Simulation summary

compound; symmetry; system; functional; remark; highest optical phonon frequency at Γ [cm-1]; observed
ScLiTe2; R3m; -; DFT (PBEsol); without LO-TO splitting; 370; -
KNaTl₂I₄ (potassium sodium thallium iodide); P2/m, No. 10; +3% uniaxial strain along [100], other dimensions held; DFT (PBEsol); without LO-TO splitting; 121; -
Ba-Pd-Ga compound Ba₂PdGa; R3m, No. 160; -; DFT (PBEsol); without LO-TO splitting; 171; -
RbNaMg2As2; P4mm; -; hybrid DFT (HSE06); without LO-TO splitting; 305; -
ScMnAsO; P4/nmm, No. 129; +0.5% biaxial strain in the (001) plane; DFT (r2SCAN); without LO-TO splitting; 506; -
CaB₂TiO₆; R3̄c, No. 167; on the lattice of CaB2HfO6; DFT (PBEsol); without LO-TO splitting; 1168; -
SrMgCo2Si2; P-3m1; -; hybrid DFT (HSE06); "doubtful; without LO-TO splitting"; 326; -
1T-PtS2; P-3m1; +1.12% shear strain between [1-100] and [0001]; rev-vdW-DF2; without LO-TO splitting; 333; PtS2 (P-3m1): highest zone-centre phonon 343 cm⁻¹ (film, Raman)
Bi2ScAlO6; R-3; -; PET-OMat-S (machine-learned potential); without LO-TO splitting; 664; -
Ta₅NbN₆ (tantalum niobium nitride); Imm2, No. 44; -; DFT (PBEsol); without LO-TO splitting; 710; -
KAlSbH; R3m, No. 160; -; PET-OMat-S (machine-learned potential); without LO-TO splitting; 1552; -
L12 PdCu₃; -; at 3 GPa; MEAM (force field); without LO-TO splitting; 222; -
In₂Ga₃P₃As₂; R3m, No. 160; -; DFT (PBEsol); without LO-TO splitting; 361; -
Zr-Nb-V compound ZrNbV₄; F4̄3m, No. 216; -; DFT (PBEsol); without LO-TO splitting; 310; -
Na2Ag2SeTe; P-6m2; -; N12; without LO-TO splitting; 182; -
beta-magnesium silver antimonide; -; +0.75% biaxial strain in the (100) plane; CHGNet 0.3.0 (machine-learned potential); without LO-TO splitting; 117; -
NiGaO3; P63/mmc; +1% biaxial strain in the (11-20) plane; DFT (PBEsol); without LO-TO splitting; 727; -
TiTaGe (titanium tantalum germanide); P4/nmm, No. 129; -; DFT (PBEsol); without LO-TO splitting; 389; -
MgCd₂HgSe₄ (magnesium cadmium mercury selenide); P3m1, No. 156; -; PET-MAD-S 1.6+D3(BJ) (machine-learned potential); without LO-TO splitting; 301; -
LiAgGa₂S₄ (lithium silver gallium sulfide); I4̄2m, No. 121; +2.4% biaxial strain in the (001) plane; HISS; without LO-TO splitting; 388; -
Al₃N₂P; Imm2, No. 44; -; DFT (PBEsol); without LO-TO splitting; 652; -
HfMoS₃Te; P3m1, No. 156; -; HSE06+D3(BJ); without LO-TO splitting; 468; -
SrAg₂Se₂ (strontium silver selenide); P3̄m1, No. 164; -; DFT (PBEsol); without LO-TO splitting; 167; -
Ta-Au compound Ta₅Au; C2/m, No. 12; -; DFT (r2SCAN); without LO-TO splitting; 182; -
Ba₂AgAs (barium silver arsenide); R3m, No. 160; -; DFT (PBEsol); without LO-TO splitting; 134; -
MgZn₃S₄ (magnesium zinc sulfide); P3m1, No. 156; -; PET-OMat-S (machine-learned potential); without LO-TO splitting; 377; -
Hf₂GeTiO₈; Cmm2, No. 35; -; DFT (PBEsol); without LO-TO splitting; 798; -
CaMnF6; R-3; -3% uniaxial strain along [0001]; DFT (PBEsol); without LO-TO splitting; 631; -
Hf₂SnPtS₈ (hafnium tin platinum sulfide); P3m1, No. 156; -; rVV10; without LO-TO splitting; 341; -
Hf-Ta-Cd compound HfTaCd; P4/nmm, No. 129; -; MACE-MPA-0 (machine-learned potential); "doubtful: it relaxed to a cell whose proportions differ from the given one's by over 8%; without LO-TO splitting"; 147; -
Au2ZnGeS3Te; Cm; -; DFT (r2SCAN); without LO-TO splitting; 360; -
Mg3YPd4; P4/mmm; -; PET-OMAD-S (machine-learned potential); without LO-TO splitting; 288; -